Calculated properties

Q: What does MS2 give for the lead oxide Pb₂O₃ in P2₁/c?
A: The average volume per atom is 15.5 Å3/atom.
In the lab, it shows a volume of 15.28 Å³/atom (diffraction).